Calculated properties

Experiment gives CdTe (F-43m) a volume of 34.01 Å³/atom (diffraction). With GGA-PBEsol, we obtain for zinc-blende cadmium(II) telluride (space group No. 216) a volume of 34.4 Å³/atom.

In experiments on BaSe (Fm-3m), the volume is 35.94 Å³/atom (diffraction). Calculations on B1 barium monoselenide with PET-MAD-S 1.6+D3(BJ) (machine-learned potential) yield a volume of 36.0 Å³/atom.

As measured, SrSb2O6 (P-31m) has a volume of 14.35 Å³/atom (294 K, diffraction). Calculations on rosiaite-type strontium metaantimonate with r²SCAN yield a volume of 14.6 Å³/atom.

Calculations on TiSiC2 (space group No. 156) (-1% axial strain in the [1-100] direction) with GGA-PBEsol yield a volume of 11.4 Å³/atom.

As measured, AgAl (R-3m) has a volume of 17.18 Å³/atom (diffraction). Calculations on AgAl (space group P-3m1) with GGA-PBE yield a volume of 17.2 Å³/atom.

Measurements on AlSb (F-43m) at ambient pressure find a volume of 28.86 Å³/atom (diffraction). With PET-OMat-S+D3(BJ) (machine-learned potential), we obtain for aluminium antimonide (AlSb) (space group No. 216) (at a pressure of 2 GPa) a volume of 28.2 Å³/atom.

With PW91, we obtain for ordered Mg0.5Zn0.5O (space group No. 115) (+1.6% (100) biaxial strain) a volume of 12.6 Å³/atom.

Calculations on ordered Al0.5Ga0.5Sb (space group No. 115) with r²SCAN yield a volume of 29.2 Å³/atom.

Experimentally, SiO2 (P3121) has a volume of 12.58 Å³/atom (diffraction). With GGA-PBEsol, we obtain for β-cristobalite SiO2 (space group I-42d) a volume of 15.4 Å³/atom.

When InP (F-43m) is measured, the volume is 25.41 Å³/atom (diffraction). Calculations on zinc-blende InP (space group F-43m) with PBEsol+D3(BJ) yield a volume of 24.5 Å³/atom.

Experimentally, BaFBr (P4/nmm) has a volume of 25.20 Å³/atom (diffraction). With r²SCAN, we obtain for matlockite-type BaFBr (space group P4/nmm) a volume of 25.4 Å³/atom.

When PbS (Fm-3m) is measured, the volume is 25.91 Å³/atom (150 K, diffraction). With GGA-PBE, we obtain for galena (lead monosulfide) a volume of 27.0 Å³/atom.